Simulation summary

ZrMoS₅ (#6) (at 2 GPa) was studied in PBE, where its calculated band gap equals 0.00 eV. Y₃ScIn₄Al₄N₁₂ (#156) was studied in HSE06, where its calculated band gap equals 2.68 eV. Within PBEsol, NiCuAl₂ (#123) (+1% uniaxial strain parallel to [001]) is found to have a calculated band gap of 0.00 eV. ordered Mg₀.₅Hg₀.₅S (#160) (+3% equibiaxial strain in (0001)) was studied in GW (G0W0@PBE), where its calculated band gap equals 1.32 eV. Mg₂Mn₂N (#123) (+0.5% uniaxial strain parallel to [100]) was studied in PBE (remark: not the ground state), where its calculated band gap equals 0.00 eV. WMo₂VS₈ (#44) was studied in GFN1-xTB (tight binding) (remark: doubtful: it relaxed to a cell whose proportions differ from the given one's by over 8%), where its calculated band gap equals 0.00 eV. Pd₃Cd₃Sb₂ (#6) was studied in AM05, where its calculated band gap equals 0.00 eV. ordered GaSe₀.₅S₀.₅ (#187) was studied in HSE06@PBE, where its calculated band gap equals 1.88 eV. Within HSE06@PBE, alpha-Al2S3 (P61) (+2% biaxial strain in the (0001) plane) is found to have a calculated band gap of 4.14 eV. Experiment gives unstrained Al2S3 (α, P61) a band gap of 4.1 eV (300 K). indium(III) nitride (InN) (#216) (+3% uniaxial strain parallel to [110]) was studied in PBEsol, where its calculated band gap equals 0.00 eV. Experiment gives unstrained InN (zincblende, F-43m) a band gap of 0.61 eV (direct). Within PBE0, wurtzite aluminium phosphide (#186) (-2% uniaxial strain parallel to [11̄00]) is found to have a calculated band gap of 3.16 eV. Experimentally, unstrained AlP (phase not stated) has a band gap of 2.5 eV (at 0 or 4 K). ordered Zr₀.₅Ti₀.₅O₂ (#65) (sheared by +2.25% between the [100] and [001] axes) was studied in HSE06, where its calculated band gap equals 3.59 eV. Experimentally, unstrained Zr0.5Ti0.5O2 (alloy, Pbcn) has a band gap of 3.65 eV (diffuse reflectance at room temperature). 6H-SiC (P63mc) (started as P63mc (form 2)) was studied in HSE06@PBE, where its calculated band gap equals 2.93 eV. Experimentally, SiC (P63mc) has a band gap of 3.0 eV (6H, UV-Vis-NIR transmission). Within PBE0@PBE, Ga5AlP6 (Cm) (+1% biaxial strain in the (001) plane) is found to have a calculated band gap of 2.88 eV. Within HSEsol, ZrSiC₂ (#186) (-2.4% equibiaxial strain in (0001)) is found to have a calculated band gap of 1.37 eV. Within LAK, Ce2TeS (P4/mmm) (+1% biaxial strain in the (100) plane) is found to have a calculated band gap of 0.00 eV.